Simulation summary

At the DFT (LDA) level, rock-salt CaTe in Fm-3m, #225 shows a bulk elastic modulus of 44 GPa. In the lab, it shows a bulk modulus of 42 GPa (rock-salt). According to DFT (r2SCAN), chalcopyrite CdSnAs2 in I-42d, #122 has a bulk elastic modulus of 55 GPa. At the AM05 level, orthorhombic GdAlO3 shows a bulk elastic modulus of 194 GPa. Experiment gives GdAlO3 (Pnma) a bulk modulus of 191 GPa (orthorhombic perovskite, single crystal, single-crystal XRD). At the DFT (r2SCAN) level, chalcopyrite ZnGeAs2 in I-42d shows a bulk elastic modulus of 70 GPa. At the DFT (PBE) level, rock-salt SrO in Fm-3m shows a bulk elastic modulus of 85 GPa. In experiments on it, the bulk modulus is 91.2 GPa (adiabatic). According to PBE+D3, hcp Dy in P63/mmc has a bulk elastic modulus of 42 GPa. In the lab, it shows a bulk modulus of 40.5 GPa (α, hcp, 300 K). At the AM05, Reuss's bound, as under hydrostatic pressure level, xenotime-type LuPO4 shows a bulk elastic modulus of 143 GPa. Measurements on it find a bulk modulus of 184 GPa (powder, high-pressure X-ray diffraction). At the LAK level, GdPdBi in F-43m shows a bulk elastic modulus of 70 GPa. At the revTPSS level, baryte (BaSO4) shows a bulk elastic modulus of 53 GPa. Experimentally, it has a bulk modulus of 53 GPa (barite, isotropic polycrystalline average). According to RPBE, rock-salt LiBr in Fm-3m has a bulk elastic modulus of 22 GPa. Measurements on it find a bulk modulus of 23.8 GPa (rocksalt, 293 K). According to PBE0, Gd3Ga5O12 garnet has a bulk elastic modulus of 172 GPa. In experiments on it, the bulk modulus is 168 GPa (garnet, single crystal, from measured elastic constants, Brillouin scattering). According to RPBE, Reuss's bound, as under hydrostatic pressure, Ba2YCu3O7 in Pmmm, #47 has a bulk elastic modulus of 80 GPa. In the lab, it shows a bulk modulus of 114.8 GPa (single crystal, high-pressure X-ray diffraction). At the r2SCAN, Reuss's bound at 300 K level, cubic BP shows a bulk elastic modulus of 165 GPa. When it is measured, the bulk modulus is 173 GPa. According to DFT (PBEsol), hcp Tb has a bulk elastic modulus of 42 GPa. In the lab, it shows a bulk modulus of 39.9 GPa (α, hcp, isothermal). At the DFT (LDA) level, CeRu4Sb12 in Im-3 shows a bulk elastic modulus of 113 GPa. Experimentally, CeRu4Sb12 (Im-3) has a bulk modulus of 96.6 GPa (filled skutterudite, single crystal, 4.2 K, ultrasonic phase comparison). According to hybrid DFT (HSE06), B4C in Cm, #8 has a bulk elastic modulus of 252 GPa. As measured, B4C (R-3m) has a bulk modulus of 253.7 GPa (298 K). According to PBEsol, Reuss's bound, as under hydrostatic pressure, ReB4 in P63/mmc, #194 has a bulk elastic modulus of 314 GPa. According to r2SCAN+D3, blythite (Mn5Si3O12) (remark: D3 may have made this false) has a bulk elastic modulus of 160 GPa. Measurements on it find a bulk modulus of 151.6 GPa (garnet, single crystal, K0' = 6.4, high-pressure X-ray diffraction). At the vdW-DF3-opt2 level, Ni in Fm-3m, #225 shows a bulk elastic modulus of 211 GPa. In experiments on it, the bulk modulus is 190 GPa (polycrystal, 300 K). At the BLYP, Reuss's bound, as under hydrostatic pressure level, eitelite Na2Mg(CO3)2 shows a bulk elastic modulus of 55 GPa. Experimentally, Na2Mg(CO3)2 (R-3) has a bulk modulus of 71.1 GPa (single crystal, synchrotron single-crystal XRD in a diamond-anvil cell to 13.7 GPa). At the vdW-DF2 level, B1 SrSe shows a bulk elastic modulus of 40 GPa. Experiment gives it a bulk modulus of 45 GPa. At the vdW-DF3-opt2 level, MgCu2-type CaAl2 shows a bulk elastic modulus of 59 GPa. Measurements on it find a bulk modulus of 47 GPa. At the vdW-DF2 level, CuInTe2 in I-42d, #122 shows a bulk elastic modulus of 33 GPa. As measured, it has a bulk modulus of 45 GPa (at room temperature). According to HSE06, Reuss's bound, as under hydrostatic pressure, BaV2O6·H2O in P212121 has a bulk elastic modulus of 26 GPa.